Calculated properties

1. gadolinium orthogallate [R3̄c, no. 167]: MACE-MPA-0 (machine-learned potential) (remark: without LO-TO splitting) highest optical phonon frequency at Γ 684 1/cm
2. LuInSe₂ [R3m, no. 160]: rVV10 (remark: without LO-TO splitting) highest optical phonon frequency at Γ 161 1/cm
3. GaAl₄PAs₄ [Imm2, no. 44]: HSE06 (remark: without LO-TO splitting) highest optical phonon frequency at Γ 433 1/cm
4. AuAl [Pm3̄m, no. 221], at the lattice parameters of PdAl: LDA (remark: without LO-TO splitting) highest optical phonon frequency at Γ 247 1/cm
5. full-Heusler TiFe₂Si: PET-OMat-S (machine-learned potential) (remark: without LO-TO splitting) highest optical phonon frequency at Γ 335 1/cm
6. MgSbSe2Br [C2/m]: PBEsol (remark: without LO-TO splitting) highest optical phonon frequency at Γ 288 1/cm
7. Sn₄Te₅ [I4/m, no. 87]: r2SCAN (remark: without LO-TO splitting) highest optical phonon frequency at Γ 121 1/cm
8. Bi12SnO20 [I23], -1.2% uniaxial strain along [111]: PBEsol (remark: without LO-TO splitting) highest optical phonon frequency at Γ 621 1/cm
9. tungsten digermanide [I4/mmm, no. 139], +1% [110] uniaxial strain: PBEsol (remark: without LO-TO splitting) highest optical phonon frequency at Γ 269 1/cm
10. CsAcSe₂ [P6₃/mmc, no. 194], (112̄0) in-plane biaxial strain of +1.6%, no out-of-plane cell relaxation: r2SCAN (remark: without LO-TO splitting) highest optical phonon frequency at Γ 164 1/cm
11. ScCo2Sn [Fm-3m]: HSE06 (remark: doubtful; without LO-TO splitting) highest optical phonon frequency at Γ 260 1/cm
12. RhPdO2 [R-3m], -3% uniaxial strain along [11-20]: HSE06 (remark: without LO-TO splitting) highest optical phonon frequency at Γ 711 1/cm; vs experiment: unstrained RhPdO2 (delafossite, R-3m): highest zone-centre phonon = 664 cm⁻¹ (A1g, highest of Raman-active modes only, Raman scattering)
13. tin diselenide [Fdd2, no. 43]: PBEsol (remark: without LO-TO splitting) highest optical phonon frequency at Γ 255 1/cm
14. zinc germanate [Imma, no. 74]: PBEsol (remark: without LO-TO splitting) highest optical phonon frequency at Γ 744 1/cm; vs experiment: Zn2GeO4 (R-3): highest zone-centre phonon = 802 cm⁻¹ (micro-Raman)
15. alpha-titanium [P6₃/mmc, no. 194], +4.5% shear, axes [112̄0] and [11̄00]: HSE06 (remark: without LO-TO splitting) highest optical phonon frequency at Γ 183 1/cm
16. D0a TiCu₃, -3% strain along [010], no Poisson relaxation: PET-OMAD-S (machine-learned potential) (remark: without LO-TO splitting) highest optical phonon frequency at Γ 284 1/cm
17. Sn₅CdS₆ [C2/m, no. 12]: PET-OMAD-S (machine-learned potential) (remark: without LO-TO splitting) highest optical phonon frequency at Γ 221 1/cm
18. In₂Ga₂AlAs₅ [I4̄m2, no. 119], (001) in-plane biaxial strain of -1.6%: PET-OMat-S (machine-learned potential) (remark: without LO-TO splitting) highest optical phonon frequency at Γ 357 1/cm
19. HfVS₂Se₂ [C2/m, no. 12]: r2SCAN+rVV10 (remark: without LO-TO splitting) highest optical phonon frequency at Γ 336 1/cm
20. 1T-TaSe2 [P-3m1], -0.8% uniaxial strain along [11-20]: BEEF-vdW (remark: without LO-TO splitting) highest optical phonon frequency at Γ 259 1/cm
21. Ca₂Rh₃Ni [R3̄m, no. 166]: HSE06 (remark: without LO-TO splitting) highest optical phonon frequency at Γ 253 1/cm
22. Ba₃SrTa₂S₉ [P3̄m1, no. 164]: r2SCAN+D3(BJ)-ATM (remark: without LO-TO splitting) highest optical phonon frequency at Γ 462 1/cm
23. HfPdAgAl [F4̄3m, no. 216], under an applied pressure of 20 GPa: r2SCAN (remark: without LO-TO splitting) highest optical phonon frequency at Γ 282 1/cm
24. Pd₂Au [I4/mmm, no. 139]: r2SCAN (remark: without LO-TO splitting) highest optical phonon frequency at Γ 186 1/cm
25. NbTi₅C₆ [P3̄m1, no. 164]: GFN1-xTB (tight binding) (remark: without LO-TO splitting) highest optical phonon frequency at Γ 631 1/cm
26. B2 MnZn [Pm3̄m, no. 221]: SevenNet-0 (machine-learned potential) (remark: without LO-TO splitting) highest optical phonon frequency at Γ 180 1/cm
27. MnCo [Pm3̄m, no. 221]: PBEsol (remark: without LO-TO splitting) highest optical phonon frequency at Γ 276 1/cm
28. FeNiCu₂ [I4̄m2, no. 119]: r2SCAN (remark: without LO-TO splitting) highest optical phonon frequency at Γ 270 1/cm
29. CsRbPdCl₄ [Pmmm, no. 47]: SevenNet-l3i5 (machine-learned potential) (remark: without LO-TO splitting) highest optical phonon frequency at Γ 319 1/cm
30. Au₃Ag₂In [P6̄m2, no. 187], +1.5% shear, axes [112̄0] and [0001]: r2SCAN (remark: without LO-TO splitting) highest optical phonon frequency at Γ 159 1/cm
31. Rb₆H₄IBr [C2/m, no. 12]: r2SCAN (remark: without LO-TO splitting) highest optical phonon frequency at Γ 665 1/cm
32. nickel carbide [R3̄c, no. 167], (0001) in-plane biaxial strain of -1.2%: r2SCAN (remark: without LO-TO splitting) highest optical phonon frequency at Γ 694 1/cm